formula, space group, system, measured, method, remark, calculated E_gap [eV]
CoMgO2(1 0 0) surface, Pmn21, 6.6 Å film, -, PBE0, not the ground state, 3.74
BiSbSeTe2, R3m, "ultrathin sheet, 2 layers", -, PBE0@PBE, -, 1.14
palladium(1 1 1) surface, -, 13.4 Å film, "bulk Pd (Fm-3m): band gap = 0 eV (a metal, no gap)", LDA (VWN), -, 0.00
GaBi, P4/nmm, -, -, LDA, -, 0.00
Pd2CaAs2, I4/mmm, -, "band gap = 0 eV (a metal, no gap)", revPBE, -, 0.00
TiZrSr2O6, Fm-3m, -, -, PW91, -, 2.41
SnGe2Si5, Amm2, -, -, GFN1-xTB (tight binding), -, 0.00
bismuth phosphate(0 0 1) surface, Cmcm, 14.4 Å film, "BiPO4 (P21/c): optical gap = 3.8 eV (from a Tauc plot for an indirect gap, at an unstated temperature, by diffuse reflectance, on a powder)", PBEsol, -, 3.80
WMo, Cmmm, "(010) surface, 4.5 Å film", -, r2SCAN+rVV10, -, 0.00
Al2PAs(11-20) surface, R3m, 6.0 Å film, -, PBE, -, 0.36
HfZr3Se8, P-3m1, -, -, HSE06@PBE, "doubtful: the step to a band edge, which was taken from another method's bands, may not hold here", 0.84
HfTiO4, C2/m, "(100) surface, 6.1 Å film", "HfTiO4 (orthorhombic, Pbcn): optical gap = 3.42 eV (film, annealed, indirect allowed transition, XPS Hf:Ti 0.38:0.62, optical absorption)", PBE, -, 2.04
HfZn2O4, Fd-3m, -, -, HSE06@PBE, -, 4.52
Fe4S2TeSe, -, ultrathin sheet, -, r²SCAN, doubtful, 0.00
Be2CaAs2, P-3m1, -, -, HSE06@PBE, -, 1.37
wurtzite cadmium oxide(10-10) surface, -, 15.7 Å film, bulk CdO (phase not stated): band gap = 0.84 eV (indirect), PBEsol, -, 0.17